Simulation summary

## N3 P1 Ti1 [C2/c, #15]
r2SCAN results
ρ_calc: 4.08 g/cm^3
signed distance to the hull of all other phases (positive above): 76 meV/atom
cohesive energy per atom: 5.51 eV per atom

## Be1 O3 Si1 [Aem2, #39]
r2SCAN0 results
formation enthalpy: -3.06 eV per atom

## Li2 Mg6 N7 Sr4 [P3m1, #156]
r2SCAN+rVV10 results
V/N: 15.1 A^3/atom

## Ga1 Hf1 W8 [P4mm, #99]
PBE results
V/N: 16.5 A^3/atom

## MgFe3As2 [P4mm]
r2SCAN results
V/N: 15.1 A^3/atom

## cesium hexafluorozirconate (Cs2ZrF6) [R-3m, #166]
HSE06 results
theoretical direct gap E_g^dir: 9.24 eV

## Ga1 P2 Rb3 [Immm, #71]
r2SCAN results
formation enthalpy: -0.53 eV per atom

## CsCl-type CsH [Pm-3m]
HSE06 results
V/N: 28.1 A^3/atom
observed: CsH (Fm-3m): volume 32.40 Å³/atom (diffraction)

## SrEuGe2 [Amm2]
r2SCAN results
largest site-resolved magnetic moment: 6.87 μB
μ_0M: 0.76 T
abs(P(E_F)): 58 %
lowest energy among non-FM spin configurations, referenced to FM: 10 meV per magnetic atom

## Tl5Tm2Bi3Te10 [R-3m]
r2SCAN+rVV10 results
bulk modulus B: 36 GPa

## RbPt2Br5 [C2/c]
r2SCAN+rVV10 results
theoretical bandgap energy: 1.11 eV

## Cu1 Te2 Y1 [P3m1, #156]
r2SCAN, of the electrons alone results
RI: 3.255
refractive index anisotropy (Δn): 0.034

## Cd2 Pd1 Ti6 [I4/mmm, #139], treated as non-magnetic
r2SCAN results
formation enthalpy: -0.18 eV per atom

## copper chromite (CuCr2O4) [I41md, #109]
r2SCAN results
V/N: 10.0 A^3/atom
observed: CuCr2O4 (I41/amd): volume 10.10 Å³/atom (293 K, diffraction)

## barium nitride hydride (Ba2NH) [R-3m, #166]
GW (G0W0@HSE06) results
theoretical bandgap energy: 2.43 eV

## Ca(ClO2)2 [Ccce]
r2SCAN results
ρ_calc: 2.83 g/cm^3
signed distance to the hull of all other phases (positive above): 262 meV/atom
cohesive energy per atom: 3.22 eV per atom
observed: Ca(ClO2)2 (phase not stated): density 2.71 g/cm³ (298 K)

## Co1 Fe1 Ge1 Nb1 [F-43m, #216]
r2SCAN results
formation enthalpy: -0.17 eV per atom

## Ba1 H6 Y2 [I4/mmm, #139]
r2SCAN results
formation enthalpy: -0.67 eV per atom

## Cs2LiLaBi2 [P-4m2]
HSE06 results
theoretical bandgap energy: 1.60 eV

## gallium oxyhydroxide (GaO(OH)) [I41md, #109]
HSE06 results
theoretical bandgap energy: 4.83 eV
observed: GaO(OH) (Pnma): band gap 5.27 eV (film)

## manganese monobromide (MnBr) [P21/m, #11]
r2SCAN+U+rVV10 results
ρ_calc: 4.43 g/cm^3
signed distance to the hull of all other phases (positive above): 300 meV/atom

## Ag1 Zr2 [I4/mmm, #139]
r2SCAN results
shear modulus μ: 42 GPa
Young's modulus: 112 GPa

## ZrRh2Si2 [I4/mmm]
r2SCAN results
ρ_calc: 7.71 g/cm^3
cohesive energy per atom: 6.23 eV per atom
DOS at the Fermi level: 0.35 per eV per atom

## lead(II,IV) oxide (Pb3O4) [Pnnm, #58]
r2SCAN+rVV10 results
ρ_calc: 9.13 g/cm^3
signed distance to the hull of all other phases (positive above): 96 meV/atom
cohesive energy per atom: 4.06 eV per atom
observed: Pb3O4 (P42/mbc): density 9.1 g/cm³ (298 K); Pb3O4 (tetragonal, P42/mbc): cohesive energy 3.3927 eV per atom (0 K)

## KN5 [Cmcm]
r2SCAN results
V/N: 16.5 A^3/atom

## LaYOsIr3 [R-3m]
r2SCAN results
shear modulus μ: 56 GPa
Young's modulus: 152 GPa

## Rb2KInF6 [Fm-3m]
r2SCAN results
ρ_calc: 3.84 g/cm^3
signed distance to the hull of all other phases (positive above): 15 meV/atom
cohesive energy per atom: 3.98 eV per atom

## Al1 Sb1 Te1 [C2/m, #12]
r2SCANh results
formation enthalpy: -0.37 eV per atom

## Ag1 As1 Li2 [F-43m, #216]
PBE results
formation enthalpy: -0.48 eV per atom

## Cl4 Cr1 Na2 [P21/c, #14]
r2SCAN+U+rVV10 results
ρ_calc: 2.59 g/cm^3
signed distance to the hull of all other phases (positive above): 3 meV/atom

## MnWN2 [P63/mmc]
r2SCAN results
largest site-resolved magnetic moment: 3.99 μB
μ_0M: 0.00 T
lowest energy among non-FM spin configurations, referenced to FM: -149 meV per magnetic atom

## K1 O6 Sb1 Tl2 [C2/m, #12]
rev-vdW-DF2 results
theoretical bandgap energy: 1.16 eV